Formula; Space group; Case; Functional; Remark; Result; measured
tetragonal Mg2Rh3In; P4/mmm; (110)-oriented surface, 4.4 Å thick film; SCAN+rVV10; -; electronic density of states near the Fermi level (within about 0.2 eV) 1.225 states/eV per atom; -
Y2IrGe; -; (010)-cut slab, about 8 Å thick, orientation given in the ordered crystal's axes, with nickel in place of the outermost iridium; r2SCAN; -; electronic density of states near the Fermi level (within about 0.2 eV) 0.609 states/eV per atom; -
trigonal BaInTeO6; P312; (11-20)-oriented surface, 10.9 Å thick film; PBEsol; -; electronic density of states near the Fermi level (within about 0.2 eV) 1.161 states/eV per atom; -
elemental lithium; -; (0001)-cut slab, thickness ≈ 15 Å, Mg substituted for the outermost Li; r2SCAN; -; electronic density of states near the Fermi level (within about 0.2 eV) 0.487 states/eV per atom; -
tetragonal MgScZr; I4mm; -; LDA; -; "electronic density of states near the Fermi level (within about 0.2 eV) 0.801 states/eV per atom; mean Fermi speed 2.742 10⁵ m/s"; -
trimanganese dinitride; -; (101)-cut slab, thickness ≈ 11 Å, Cd substituted for the outermost Mn; vdW-DF-C09; -; "electronic density of states near the Fermi level (within about 0.2 eV) 0.690 states/eV per atom; spin polarisation in the vicinity of the Fermi level -24.73 %; maximum atom-resolved spin moment 2.616 μB"; -
tetragonal TaCo3; I4/mmm; (100)-oriented surface, 5.4 Å thick film; PBEsol; -; "electronic density of states near the Fermi level (within about 0.2 eV) 1.487 states/eV per atom; spin polarisation in the vicinity of the Fermi level -33.05 %; maximum atom-resolved spin moment 1.490 μB"; -
Ba2In6Sn; P-3m1; (11-20) surface, 13.5 Å film; r²SCAN+SOC; -; electronic density of states near the Fermi level (within about 0.2 eV) 0.404 states/eV per atom; -
Ag4Cu; -; (0001)-cut slab, t_film ≈ 11 Å, surface ∥ parent {111}_cubic; PBEsol+D3; -; electronic density of states near the Fermi level (within about 0.2 eV) 0.281 states/eV per atom; -
tetragonal MgSc4Al5; P4/mmm; -; HSE12s; -; electronic density of states near the Fermi level (within about 0.2 eV) 0.444 states/eV per atom; -
monoclinic Ti3Ta2C4; C2/m; -; HSE06; -; electronic density of states near the Fermi level (within about 0.2 eV) 0.245 states/eV per atom; -
tetragonal Pt5Ag; P4/mmm; (110)-oriented surface, 5.9 Å thick film; PBEsol; -; electronic density of states near the Fermi level (within about 0.2 eV) 1.562 states/eV per atom; -
orthorhombic YB; Cmcm; (100)-oriented surface, 8.8 Å thick film; optB86b-vdW; -; electronic density of states near the Fermi level (within about 0.2 eV) 0.698 states/eV per atom; -
orthorhombic NbW; Amm2; -; r²SCAN+SOC; doubtful; electronic density of states near the Fermi level (within about 0.2 eV) 0.720 states/eV per atom; -
orthorhombic MgSc3Zn; Cmcm; (001)-oriented surface, 9.4 Å thick film; r2SCAN; -; electronic density of states near the Fermi level (within about 0.2 eV) 1.139 states/eV per atom; -
tetragonal Mo2Ni; I4/mcm; (101)-oriented surface, 3.7 Å thick film; r2SCAN; -; electronic density of states near the Fermi level (within about 0.2 eV) 1.189 states/eV per atom; -
MnFe4; R-3m; -; r2SCAN; -; "electronic density of states near the Fermi level (within about 0.2 eV) 0.693 states/eV per atom; spin polarisation in the vicinity of the Fermi level -58.74 %; maximum atom-resolved spin moment 3.545 μB"; -
hexagonal Mg6MnGa2; P-62m; (10-10)-oriented surface, 13.9 Å thick film; MS1; not the ground state; "electronic density of states near the Fermi level (within about 0.2 eV) 0.516 states/eV per atom; maximum atom-resolved spin moment 3.970 μB"; -
rhombohedral GeTiTe3; R-3; -; LDA; -; "electronic density of states near the Fermi level (within about 0.2 eV) 0.574 states/eV per atom; maximum atom-resolved spin moment 0.000 μB"; -
monoclinic sodium nickel dioxide; P21/c; -; PBEsol; -; "electronic density of states near the Fermi level (within about 0.2 eV) 0.199 states/eV per atom; spin polarisation in the vicinity of the Fermi level 94.71 %; maximum atom-resolved spin moment 0.721 μB"; NaNiO2 (monoclinic Jahn-Teller distorted layered structure, C2/m): ordered moment 1 μB (powder, for Ni, neutron diffraction)
tetragonal TaPt2; I4/mmm; (001)-oriented surface, 16.8 Å thick film; r2SCAN; -; electronic density of states near the Fermi level (within about 0.2 eV) 0.461 states/eV per atom; -
Au3In4Sb2; Immm; (010) surface, 9.4 Å film; optB88-vdW; -; electronic density of states near the Fermi level (within about 0.2 eV) 0.362 states/eV per atom; -
hexagonal Ba2SrAu6; P6/mmm; (10-10)-oriented surface, 7.1 Å thick film; PBEsol; -; electronic density of states near the Fermi level (within about 0.2 eV) 0.287 states/eV per atom; -
orthorhombic La3GeS2; Immm; (001)-oriented surface, 12.5 Å thick film; r²SCAN+SOC; -; electronic density of states near the Fermi level (within about 0.2 eV) 0.345 states/eV per atom; -
Ag4SbSe4; C2/m; (110) surface, 14.7 Å film; HSE06; -; electronic density of states near the Fermi level (within about 0.2 eV) 0.238 states/eV per atom; -
hexagonal YHfPt4Ga2; P-6m2; (11-20)-oriented surface, 4.3 Å thick film; PBEsol; doubtful; electronic density of states near the Fermi level (within about 0.2 eV) 0.497 states/eV per atom; -
hexagonal Hf3IrAl3Si2; P-62m; (10-10)-oriented surface, 5.7 Å thick film; MGGAC; -; electronic density of states near the Fermi level (within about 0.2 eV) 0.369 states/eV per atom; -
tetragonal V3Mo2Ru; P4/mmm; (101)-oriented surface, 11.4 Å thick film; PBEsol; -; electronic density of states near the Fermi level (within about 0.2 eV) 0.813 states/eV per atom; -
tetragonal AuSn4; I41/a; -; LDA; -; electronic density of states near the Fermi level (within about 0.2 eV) 0.476 states/eV per atom; -
Au5Cu4; -; (001) film, about 7 Å thick, with Ag for the outermost Au; LDA; -; electronic density of states near the Fermi level (within about 0.2 eV) 0.251 states/eV per atom; -
TiNbRu3Al; Amm2; -; PBEsol; -; electronic density of states near the Fermi level (within about 0.2 eV) 0.209 states/eV per atom; -
tetragonal CaPb; P4/mmm; (101)-oriented surface, 11.2 Å thick film; r2SCAN; doubtful; electronic density of states near the Fermi level (within about 0.2 eV) 0.526 states/eV per atom; -